First-principles data

crystal  space group  functional  remark  result  measured
MoTiN₂  P6₃/mmc  SevenNet-l3i5 (machine-learned potential)  -  arithmetic mean of the Voigt and Reuss shear moduli 89.66 GPa; aggregate Young's modulus Y (VRH) 240.6 GPa; elastic tensor component C11 395.4 GPa; elastic tensor component C12 227.6 GPa; elastic tensor component C13 113.4 GPa; elastic tensor component C33 584.9 GPa  -
Cu2InAlO4  P-3m1  SevenNet-0 (machine-learned potential)  -  arithmetic mean of the Voigt and Reuss shear moduli 37.48 GPa; aggregate Young's modulus Y (VRH) 103.1 GPa; elastic tensor component C11 164.8 GPa; elastic tensor component C12 84.62 GPa; elastic tensor component C13 107.2 GPa; elastic tensor component C33 451.0 GPa  -
SnSiO₄  F4̄3m  r²SCAN+D3(BJ)-ATM  -  arithmetic mean of the Voigt and Reuss shear moduli 24.08 GPa; aggregate Young's modulus Y (VRH) 67.62 GPa; elastic tensor component C11 133.4 GPa; elastic tensor component C12 109.6 GPa; elastic tensor component C44 38.47 GPa  -
In₃PAs₂  Imm2  PET-OMAD-S (machine-learned potential)  -  arithmetic mean of the Voigt and Reuss shear moduli 27.24 GPa; aggregate Young's modulus Y (VRH) 70.35 GPa; Poisson's ratio (Voigt–Reuss–Hill average) 0.291; H_V (empirical estimate) 4.113 GPa; isotropic aggregate V_P 4.165 km/s; shear sound speed (polycrystalline) 2.260 km/s  -
Co3Fe2Ni  Pmm2  MACE-MPA-0 (machine-learned potential)  -  arithmetic mean of the Voigt and Reuss shear moduli 58.30 GPa; aggregate Young's modulus Y (VRH) 156.3 GPa  -
ZnTaB₄  Pmmm  MACE-MPA-0 (machine-learned potential)  doubtful: it relaxed to a cell whose proportions differ from the given one's by over 8%  arithmetic mean of the Voigt and Reuss shear moduli 97.22 GPa; aggregate Young's modulus Y (VRH) 257.9 GPa  -
Sn₃AgZr₅  P6₃/mcm  SevenNet-l3i5 (machine-learned potential)  -  arithmetic mean of the Voigt and Reuss shear moduli 40.13 GPa; aggregate Young's modulus Y (VRH) 107.0 GPa; elastic tensor component C11 171.9 GPa; elastic tensor component C12 83.75 GPa; elastic tensor component C13 67.93 GPa; elastic tensor component C33 175.9 GPa  -
Sn₄Ni₃Co₃S₄  Cm  PET-OMat-S (machine-learned potential)  -  arithmetic mean of the Voigt and Reuss shear moduli 43.35 GPa; aggregate Young's modulus Y (VRH) 111.1 GPa  -
Ga₃As₂Sb  Imm2  GGA-PBEsol  -  arithmetic mean of the Voigt and Reuss shear moduli 37.96 GPa; aggregate Young's modulus Y (VRH) 94.24 GPa; Poisson's ratio (Voigt–Reuss–Hill average) 0.241; H_V (empirical estimate) 5.732 GPa; isotropic aggregate V_P 4.530 km/s; shear sound speed (polycrystalline) 2.645 km/s  -
AlGa₂N₃  P3m1  PET-OMAD-S+D3(BJ) (machine-learned potential)  -  arithmetic mean of the Voigt and Reuss shear moduli 104.5 GPa; aggregate Young's modulus Y (VRH) 265.6 GPa; elastic tensor component C11 363.9 GPa; elastic tensor component C12 124.0 GPa; elastic tensor component C13 92.56 GPa; elastic tensor component C33 392.2 GPa  -
FeCr₃Si₄  R3  MACE-MPA-0 (machine-learned potential)  -  arithmetic mean of the Voigt and Reuss shear moduli 106.2 GPa; aggregate Young's modulus Y (VRH) 263.1 GPa; elastic tensor component C11 323.3 GPa; elastic tensor component C12 102.5 GPa; elastic tensor component C13 98.30 GPa; elastic tensor component C33 269.4 GPa  -
Co7Ni  Pmm2  PET-OMat-S (machine-learned potential)  -  arithmetic mean of the Voigt and Reuss shear moduli 94.89 GPa; aggregate Young's modulus Y (VRH) 236.5 GPa; Poisson's ratio (Voigt–Reuss–Hill average) 0.246; isotropic aggregate V_P 5.577 km/s; shear sound speed (polycrystalline) 3.236 km/s; θ_D^el 483.7 K  -
RbF  Pm3̄m  MACE-MPA-0 (machine-learned potential)  -  arithmetic mean of the Voigt and Reuss shear moduli 12.04 GPa; aggregate Young's modulus Y (VRH) 32.50 GPa; energy relative to the rock-salt phase 98.35 meV/atom; Poisson's ratio (Voigt–Reuss–Hill average) 0.349  RbF (NaCl structure, Fm-3m): Young's modulus = 33.35 GPa (polycrystal, 298 K, Voigt-Reuss-Hill average of single-crystal constants, from single-crystal elastic constants); RbF (rock salt, Fm-3m): shear modulus = 12.84 GPa (295 K, Hill average of single-crystal constants, ultrasonic pulse), Poisson's ratio = 0.303 (single crystal, 300 K, Hill average from single-crystal constants, ultrasonic pulse)
ZnBaNF  P4/nmm  GGA-PBE  -  arithmetic mean of the Voigt and Reuss shear moduli 23.50 GPa; aggregate Young's modulus Y (VRH) 63.42 GPa; elastic tensor component C11 104.0 GPa; elastic tensor component C12 53.83 GPa; elastic tensor component C13 44.55 GPa  -
zinc-blende CdTe  F-43m  r²SCAN  -  arithmetic mean of the Voigt and Reuss shear moduli 14.47 GPa; aggregate Young's modulus Y (VRH) 38.80 GPa; elastic tensor component C11 52.19 GPa; elastic tensor component C12 34.90 GPa; elastic tensor component C44 20.42 GPa  shear modulus = 14.2 GPa, Young's modulus = 38.1 GPa (literature aggregate value), C11 = 53.51 GPa (zincblende, 298 K), C12 = 36.5 GPa (cubic, single crystal, 300 K, ultrasonic or resonance frequency), C44 = 20.61 GPa (zinc blende, 77 K)
t-Te  -  PET-OMat-S (machine-learned potential)  doubtful: it relaxed to a cell whose proportions differ from the given one's by over 8%  arithmetic mean of the Voigt and Reuss shear moduli 11.66 GPa; aggregate Young's modulus Y (VRH) 30.11 GPa; elastic tensor component C11 32.11 GPa; elastic tensor component C12 14.74 GPa; elastic tensor component C13 20.39 GPa; elastic tensor component C33 48.65 GPa  shear modulus = 16.7 GPa (A8), Young's modulus = 41 GPa, C11 = 32.57 GPa (single crystal), C12 = 9 GPa (single crystal, 293 K, ultrasonic), C13 = 25 GPa (trigonal, adiabatic), C33 = 70.8 GPa (single crystal)